LAK predicts that zinc at the copper position (Zn_{Cu}) in Cu1 P2 (P2₁/c, no. 14) (1 of 8 replaced) (remark: doubtful: it includes the strain energy of another functional's geometry) has a substitutional energy of 1.03 eV.
SevenNet-l3i5 (machine-learned potential) predicts that a neutral Zr vacancy in HfZrN2I2 (R3m) (24-atom cell, from the pure elements) (remark: doubtful: it includes the strain energy of another functional's geometry) has a ΔEf of 7.71 eV.
DFT-PBEsol gives the Nb1 Ta5 (100) surface (P2/m, no. 10) (5.7 Å thick film) a surface energy γ of 2.93 J m⁻².
DFT-PBE predicts that iron at the scandium position (Fe_{Sc}) (site 2 of 3) in Al2 In1 N6 Sc3 (P3m1, no. 156) (1 of 9 replaced) has a total spin moment ms of the cell of 5 μB and a largest local spin magnetic moment μ_spin of 3.665 μB.
DFT-r2SCAN gives C4 Cr1 Mo1 W2 (Pmm2, no. 25) a D(E) averaged from about 0.4 eV below to about 0.4 eV above EF of 0.225 states/eV per atom.
r2SCANh predicts that neutral antisite silver on the rubidium sublattice (Ag_{Rb}) (site 2 of 2) in Ag1 F8 Fe1 Rb4 (C2/m, no. 12) (28 atoms per supercell) (remark: not the ground state) has a calculated largest energy gap near the Fermi level of 0.819 eV, a calculated gap between the highest occupied and lowest unoccupied levels of 0.819 eV, a total spin moment ms of the cell of 10 μB and a largest local spin magnetic moment μ_spin of 4.036 μB.
When WS2 (R3m) is measured, the ionisation energy is 5.74 eV (film, 1 layer). r2SCAN+rVV10 gives a 2D form of tungstenite (WS₂) (P6₃/mmc, no. 194) (5L) an ionization potential (IP) of 5.31 eV.
HSE06@PBE predicts that Mg1 O8 W2 Zn1 (P2, no. 3) has a calculated largest energy gap near the Fermi level of 4.922 eV and a calculated gap between the highest occupied and lowest unoccupied levels of 4.922 eV.
When TiO2 (Pbcn) is measured, a = 4.531, b = 5.501, c = 4.906 Å (powder, on the paper's own axes). DFT-r2SCAN gives TiO₂-II (Pbcn, no. 60) a cell parameter a of 4.545 angstrom, a b lattice parameter of 5.513 angstrom and a unit-cell parameter c of 4.894 angstrom.
DFT-r2SCAN predicts that a neutral missing cadmium atom (v_{Cd}) in wurtzite CdO (36 atoms per supercell) has a total spin moment ms of the cell of 2 μB and a largest local spin magnetic moment μ_spin of 0.307 μB.
DFT-PBEsol gives the Al1 In3 P4 (112̄0) surface (P3m1, no. 156) (10.2 Å thick film) an ionization potential (IP) of 5.39 eV.
When BaO (Fm-3m) is measured, a = 5.52 Å. DFT-PBE predicts that rock-salt BaO (Fm-3m) has a cell parameter a of 5.572 angstrom.
DFT-PBE gives a (110) thin film of In1 Pb1 Te2 (approximately 13 Å thick, {100} in cubic notation, with germanium replacing the outermost lead) (remark: doubtful) a D(E) averaged from about 0.2 eV below to about 0.2 eV above EF of 0.373 states/eV per atom.
HSE06@PBE predicts that the (11-20) surface of GaBNP (R3m) (6.4 Å film) has a calculated direct band gap of 2.120 eV.
r2SCAN+D3(BJ) predicts that antimony at the germanium position (Sb_{Ge}) (site 5 of 15) in Ge15 Sn1 (P3m1, no. 156) (1 of 45 replaced) (remark: doubtful: it includes the strain energy of another functional's geometry) has a substitutional energy of 0.85 eV.
DFT-PBEsol gives the Au1 O2 Sc1 (101̄0) surface (P6₃/mmc, no. 194) (8.4 Å thick film) an ionization potential (IP) of 5.08 eV.
SevenNet-l3i5 (machine-learned potential) gives S3 Sb2 Y4 (P6̄m2, no. 187) a C44 of 31.11 GPa, a maximum zone-centre vibrational frequency of the computational cell of 319.7 cm-1, a Poisson's ratio (Voigt–Reuss–Hill average) of 0.367, a polycrystalline longitudinal sound velocity of 4.112 km/s, a transverse sound velocity vt of the polycrystalline aggregate of 1.882 km/s and a θD^el of 208.2 K.
LAK gives silver at the ruthenium position (Ag_{Ru}) (site 1 of 2) in Mo1 Ru6 W1 (P6̄m2, no. 187) (with 16.7% silver) a D(E) averaged from about 0.4 eV below to about 0.4 eV above EF of 0.711 states/eV per atom.
DFT-PBEsol gives Ge1 O4 Sn1 (Pmn2₁, no. 31) a cell parameter a of 3.066 angstrom, a b lattice parameter of 9.231 angstrom and a unit-cell parameter c of 4.576 angstrom.
PW91 predicts that the (110) surface of L10 AuAg (P4/mmm) (10.3 Å film) has a surface energy γ of 1.10 J m⁻².
MACE-MPA-0 (machine-learned potential) gives the Ruddlesden-Popper Ba₂ZrO₄ (001) surface (I4/mmm, no. 139) (13.4 Å thick film) a surface energy γ of 0.58 J m⁻².
DFT-PBEsol gives the corundum-type In₂O₃ (0001) surface (R3̄c, no. 167) (9.7 Å thick film) a surface energy γ of 1.20 J m⁻².
PET-OMat-S (machine-learned potential) gives tin at the arsenic position (Sn_{As}) (site 4 of 5) in Al7 As5 P2 (R3m, no. 160) (1 of 15 replaced) a substitutional energy of 2.38 eV.
PET-OMAD-S (machine-learned potential) gives a neutral missing tellurium atom (v_{Te}) (site 3 of 5) in Au1 Ga1 Sc2 Te5 (P3m1, no. 156) (36-atom simulation cell, with respect to the elemental phases) (remark: doubtful: it includes the strain energy of another functional's geometry) a ΔEf of 1.53 eV.
optB88-vdW gives Si3 Ti3 V2 (P6₃/mcm, no. 193) a mean atomic volume of 14.5 Å^3/atom.
PET-OMAD-S (machine-learned potential) gives the full-Heusler LiIrGa₂ (110) surface (6.4 Å thick film) a surface energy γ of 1.01 J m⁻².
DFT-r2SCAN gives Ge2 Ir1 Ni3 Si2 (I4mm, no. 107) (remark: doubtful: the cell and its end members may not have kept one structure) a ΔH_mix relative to Ni₂GeSi (Pmm2) and Ir₂GeSi (Pmm2) of -33.22 meV per atom.
EAM (force field) gives the Ag1 Ti2 (001) surface (I4/mmm, no. 139) (17.8 Å thick film) a surface energy γ of 1.65 J m⁻².
PET-MAD-S 1.6 (machine-learned potential) gives the (11-20) surface of In3P2Sb (P3m1) (4.3 Å film) a surface energy γ of 0.47 J m⁻².
DFT-PBEsol gives Cr1 Ge1 Te2 (Pnnm, no. 58) a cell parameter a of 6.695 angstrom, a b lattice parameter of 7.176 angstrom, a unit-cell parameter c of 4.038 angstrom, a ρ_calc of 6.502 g/cc, a mean nearest-neighbour distance of 2.835 angstrom and a shortest nearest-neighbor distance of 2.823 angstrom.
DFT-r2SCAN gives Al3 As1 Ga3 P5 (P3m1, no. 156) a calculated largest energy gap near the Fermi level of 1.591 eV and a calculated gap between the highest occupied and lowest unoccupied levels of 1.591 eV.
DFT-HSE06 predicts that Mg1 O2 Pb1 (P4/nmm, no. 129) has a calculated direct band gap of 2.877 eV.